DFT results

r2SCAN run on Cd4Be3Si3O12S (space group P-43n) finished: cell volume per atom = 13.2 A^3/atom
r2SCAN run on Ba2LaNbO6 (space group P2_1/c) finished: cell volume per atom = 16.2 A^3/atom; vs expt.: Ba2LaNbO6 (C2/m): volume = 15.61 Å³/atom (300 K, diffraction)
r2SCAN run on Pd6PtCu2 (space group P42/mnm) finished: cell volume per atom = 14.3 A^3/atom
r²SCAN+rVV10 run on C6H4CrErNO6 (space group P2_12_12_1) finished: cell volume per atom = 11.2 A^3/atom; vs expt.: volume = 11.57 Å³/atom (298 K, diffraction)
r2SCAN run on BaN4 (space group P-1) finished: cell volume per atom = 16.5 A^3/atom
r2SCAN run on Sc6OsO12 (space group R-3) finished: cell volume per atom = 11.3 A^3/atom
r2SCAN run on SbO2F (space group Cc) finished: cell volume per atom = 12.5 A^3/atom
r2SCAN run on Rb3Ca2H7 (space group I4/mmm) finished: cell volume per atom = 20.1 A^3/atom